At the HISS level, Hf4Zr2AlAs2 in Amm2, No. 38 shows an average DOS within approximately ±0.4 eV of the Fermi level of 0.241 states/eV per atom and an enthalpy of mixing ΔH_mix from the P-62m end members Zr6AlAs2 and Hf6AlAs2 of 29.41 meV per atom.
According to r²SCAN, neutral Va_Pt in VPt2Pd6 in Fmmm, No. 69 (calculated in a cell of 27 atoms) has an average DOS within approximately ±0.4 eV of the Fermi level of 0.937 states/eV per atom.
At the HSE level, CePtIn in P-62m, No. 189 (remark: doubtful: the average over energy may be far from the value at the Fermi level itself, and can even change the other way) shows an average DOS within approximately ±0.4 eV of the Fermi level of 0.924 states/eV per atom.
According to rVV10, neutral Zn_Mg (site 1 of 3) in ordered Mg0.875Zn0.125 in P-6m2, No. 187 (calculated in a cell of 48 atoms) (remark: doubtful) has an average DOS within approximately ±0.4 eV of the Fermi level of 0.341 states/eV per atom.
According to PBEsol+U, MgV2O4 in I41/amd has an average DOS within approximately ±0.4 eV of the Fermi level of 0.413 states/eV per atom and a max. atomic spin moment ms of 1.815 Bohr magnetons. In experiments on it, the ordered moment is 0.7 μB (for V, neutron diffraction).
At the r²SCAN+SOC level, neutral Re_W in W2MoReS8 in Imm2, No. 44 (calculated in a cell of 24 atoms) (remark: doubtful: the cells may differ in a second way, such as a distortion that only some of them made, so their differences needn't come from the stated change) shows an average DOS within approximately ±0.4 eV of the Fermi level of 0.366 states/eV per atom.
According to vdW-DF2, P_As in La2Pt3As in Fmmm, No. 69 (site fraction 1/6) has an average DOS within approximately ±0.4 eV of the Fermi level of 0.487 states/eV per atom.
At the mBEEF level, In substituting for Au (site 1 of 2) in Au3Ag in I4/mmm (1 in 24) shows an average DOS within approximately ±0.4 eV of the Fermi level of 0.278 states/eV per atom.
According to GGA-PBEsol, Ba4Mg4Al3Ga in I4mm, No. 107 has an average DOS within approximately ±0.4 eV of the Fermi level of 0.779 states/eV per atom and an enthalpy of mixing ΔH_mix from the P4/nmm end members BaMgGa and BaMgAl of 0.782 meV per atom.
At the GGA-PBEsol level, Cr_V in Zr2VAuN in P4/mmm, No. 123 (12.5% Cr-doped) (remark: doubtful) shows an average DOS within approximately ±0.4 eV of the Fermi level of 0.665 states/eV per atom, a spin polarization near EF of -2.21 %, a total magnetic moment per cell of 0.625 Bohr magnetons and a max. atomic spin moment ms of 0.764 Bohr magnetons.
According to r²SCAN, ordered Ta0.625Nb0.375C in P4/mmm, No. 123 has an average DOS within approximately ±0.4 eV of the Fermi level of 0.321 states/eV per atom.
According to LDA, TaTi2Sn2Se10 in C2/m, No. 12 has an average DOS within approximately ±0.4 eV of the Fermi level of 0.373 states/eV per atom.
At the SG4 level, Sr2Zn3Al in P-6m2, No. 187 shows an average DOS within approximately ±0.4 eV of the Fermi level of 0.652 states/eV per atom.
At the optB88-vdW level, Mg_Ag in AgZn7Ga4 in P-3m1, No. 164 (site fraction 1/4) shows an average DOS within approximately ±0.4 eV of the Fermi level of 0.271 states/eV per atom.
At the HSE12 level, Mg2RhGa in P63/mmc, No. 194 shows an average DOS within approximately ±0.4 eV of the Fermi level of 0.428 states/eV per atom.
At the GGA-PBEsol level, Ru_Fe in full-Heusler Co2FeAl (site fraction 1/8) shows an average DOS within approximately ±0.4 eV of the Fermi level of 0.493 states/eV per atom, a spin polarization near EF of -9.27 %, a total magnetic moment per cell of 39.1 Bohr magnetons and a max. atomic spin moment ms of 2.740 Bohr magnetons.
At the LDA level, neutral v_Al (next to 10 Al and 1 Ni) in RuNiAl12 in Amm2, No. 38 (calculated in a cell of 42 atoms) shows an average DOS within approximately ±0.4 eV of the Fermi level of 0.378 states/eV per atom.
According to r²SCAN+D4, neutral Se_Te (4-fold site) in BaTeSe in Imm2, No. 44 (calculated in a cell of 36 atoms) has an average DOS within approximately ±0.4 eV of the Fermi level of 0.166 states/eV per atom.
At the r²SCAN+rVV10 level, Ta substituting for V in V3Te in Pm-3n (1 in 24) shows an average DOS within approximately ±0.4 eV of the Fermi level of 0.600 states/eV per atom.
At the HSE level, Zr15C10N2O3 in P-1 (far pair) shows an average DOS within approximately ±0.4 eV of the Fermi level of 0.239 states/eV per atom.
At the GGA-PBEsol level, Al substituting for Ga in Ta10Ga6N in P-31m (1 in 12) (remark: doubtful: the average over energy may be far from the value at the Fermi level itself, and can even change the other way) shows an average DOS within approximately ±0.4 eV of the Fermi level of 0.406 states/eV per atom.
At the r²SCAN level, CaAg2Ga2 in I4/mmm, No. 139 shows an average DOS within approximately ±0.4 eV of the Fermi level of 0.466 states/eV per atom.
At the r²SCAN+rVV10 level, neutral v_Rh in RuRhCo in I4mm, No. 107 (calculated in a cell of 27 atoms) shows an average DOS within approximately ±0.4 eV of the Fermi level of 1.171 states/eV per atom, a spin polarization near EF of -7.23 % and a max. atomic spin moment ms of 2.055 Bohr magnetons.
At the GGA-PBEsol level, Pt_Ir (4-fold site) in Mg2Ir5AlB2 in P4/mbm, No. 127 (site fraction 1/20) shows an average DOS within approximately ±0.4 eV of the Fermi level of 0.283 states/eV per atom.